DFT results

Formula & Space group & System & Functional & Remark & Enthalpy of formation [eV/atom] & measured \\
\hline
Ti$_{4}$Se$_{4}$TeS$_{3}$ & - & 2D slab & DFT-PBE & - & -1.19 & - \\
MgHg$_{3}$Se$_{2}$Te$_{2}$ & P3m1 & - & DFT-PBEsol & - & -0.37 & - \\
ReMo$_{3}$S$_{8}$ (rhenium molybdenum sulfide) & Imm2 & - & optB88-vdW & - & -0.92 & - \\
zinc-blende LiF & - & - & DFT (LDA) & - & -3.06 & LiF (rock-salt, Fm-3m): formation enthalpy = -146.3 kcal/mol, or -3.172 eV/atom \\
Cd$_{2}$AsCl & P3m1 & - & DFT-PBE & - & -0.41 & - \\
intermetallic Au$_{3}$Bi$_{2}$ & P$\bar{3}$m1 & - & DFT-PBE & doubtful: it includes the strain energy of another functional's geometry & 0.06 & - \\
C14 ZrMn$_{2}$ & - & - & MACE-MPA-0 (machine-learned potential) & - & -0.23 & formation enthalpy = -66.6 kJ/mol (high-temperature drop calorimetry) \\
Pb3HgSnS5 & I4mm & - & DFT-r2SCAN & doubtful: it includes the strain energy of another functional's geometry & -0.48 & - \\
GaAlAs2 & Cm & P1 order & DFT-PBE & - & -0.42 & - \\
HfZrRuN3 & P21/m & - & revTPSS & doubtful: it includes the strain energy of another functional's geometry & -1.12 & - \\
Lu$_{2}$NiSiS$_{6}$ & P4/mmm & - & MACE-MPA-0 (machine-learned potential) & - & -0.76 & - \\
ilmenite ZnSnO$_{3}$ & - & - & DFT-PBEsol & doubtful: it includes the strain energy of another functional's geometry & -1.41 & - \\